First-principles data

When MgCoRuSn in #216 is calculated with r2SCAN meta-GGA, the average volume per atom is 15.0 Å³/atom.
We ran vdW-DF3-opt2 on Y2NI2F in #49 and found that its average volume per atom is 23.9 Å³/atom.
When LiPt2Al4 in P4/mmm is calculated with GGA-PBE, the average volume per atom is 15.6 Å³/atom.
When RhPb2 in #140 is calculated with r2SCAN meta-GGA, the average volume per atom is 22.2 Å³/atom. In experiments on it, the volume is 21.64 Å³/atom (diffraction).
We ran GGA-PBE on double perovskite Ba2YBiO6 in #225 and found that its average volume per atom is 16.3 Å³/atom. In experiments on it, the volume is 15.73 Å³/atom (diffraction).
When LiAs5O12 in #8 is calculated with r2SCANh, the average volume per atom is 10.9 Å³/atom.
When CsCrBr4 in #15 is calculated with GGA-PBE, the average volume per atom is 46.1 Å³/atom.
We ran r2SCAN+U on sodium hexafluorochromate(III) in #225 and found that its average volume per atom is 13.1 Å³/atom. When Na3CrF6 (P21/c) is measured, the volume is 12.39 Å³/atom (diffraction).
When CeNiC2 in #9 is calculated with r2SCAN meta-GGA, the average volume per atom is 13.2 Å³/atom.
When Bi2MnS4 in P-1 is calculated with GGA-PBE, the average volume per atom is 24.4 Å³/atom.
When Be2ZrSiN4 in #121 is calculated with r2SCAN meta-GGA, the average volume per atom is 9.6 Å³/atom.
When YbMgSi in Pnma is calculated with GGA-PBE, the average volume per atom is 22.0 Å³/atom.